Compound & Symmetry & Case & Method & Remark & Result & measured \\
\hline
Sr-Au-Ag-Sn compound Sr2Au4AgSn3 & P-4m2 & +1% equibiaxial strain in (001) & v2-sregTM & - & density of states within about 0.2 eV of the Fermi level 0.357 states/eV per atom & - \\
B6P2AsSb3 & P3m1 & - & SevenNet-l3i5 (machine-learned potential) & - & volume 15.0 Å³/atom & - \\
Pt8Cu & I4/mmm & on the lattice of Rh8Cu & LDA & - & density of states within about 0.2 eV of the Fermi level 1.119 states/eV per atom & - \\
silver copper indium sulfide AgCuIn2S4 & I-42m & - & N12 & - & elastic constant C13 55.74 GPa; elastic constant C33 81.76 GPa; elastic constant C44 31.97 GPa; median energy of the optical transitions 4.511 eV; Poisson's ratio (Hill average) 0.343; longitudinal speed of sound in a polycrystal 4.431 km/s & - \\
PdS2Br6 & P-1 & under an applied pressure of 2 GPa & r2SCAN+rVV10 & - & electron effective mass 0.57 m_e & - \\
chalcopyrite cadmium silicon arsenide & - & - & AM05 & - & theoretical smallest direct gap 0.623 eV & band gap = 1.55 eV (chalcopyrite, at Γ) \\
titanium & P6/mmm & +0.5% uniaxial strain parallel to [0001] & WC & - & theoretical band gap 0.00 eV & unstrained Ti (P63/mmc): band gap = 0 eV (a metal, no gap) \\
UCoAl4 & P-62m & +1% uniaxial strain along [0001] & MACE-MPA-0 (machine-learned potential) & - & volume 16.5 Å³/atom & unstrained UCoAl4 (P-62m): volume = 16.61 Å³/atom (293 K, diffraction) \\
Ni-Co-Sn compound Ni5Co2Sn & I4/mmm & - & r²SCAN & - & density of states within about 0.2 eV of the Fermi level 0.786 states/eV per atom; spin polarisation near the Fermi level -56.03 %; largest spin moment on one atom 2.035 μB & - \\
silicon dioxide & I4_1/amd & - & RPA@r2SCAN & - & formation energy -2.87 eV/atom & SiO2 (phase not stated): formation enthalpy = -910.9 kJ/mol (298.15 K, solid) \\
lithium ruthenium oxide Li4RuO4 & I4/m & - & BEEF-vdW & - & formation energy -1.68 eV/atom & - \\
CoFe & P-3m1 & - & PET-OMat-S (machine-learned potential) & - & shear modulus (Hill average) 88.01 GPa; Young's modulus (Hill average) 226.5 GPa; elastic constant C11 322.5 GPa; elastic constant C12 121.4 GPa; elastic constant C13 90.53 GPa; elastic constant C33 342.2 GPa & - \\
Au-Sn compound AuSn & Cmmm & - & PET-MAD-S 1.6 (machine-learned potential) & doubtful & formation energy 0.06 eV/atom & AuSn (P63/mmc): formation enthalpy = -30.8 kJ/mol (solution calorimetry) \\
Hf2SC MAX phase & P6_3/mmc & - & LDA & - & theoretical band gap 0.00 eV & - \\
Zr-Ir-Co compound Zr4Ir2Co & R-3m & under an applied pressure of 16 GPa & optPBE-vdW & - & density of states within about 0.2 eV of the Fermi level 0.749 states/eV per atom; spin polarisation near the Fermi level 17.69 %; largest spin moment on one atom 0.778 μB & - \\
yttrium copper tin sulfide YCuSn2S4 & P2/m & - & PBEsol & doubtful: the gap is so narrow that the bands may be inverted & hole mass (harmonic mean over directions) 0.350 m_e & - \\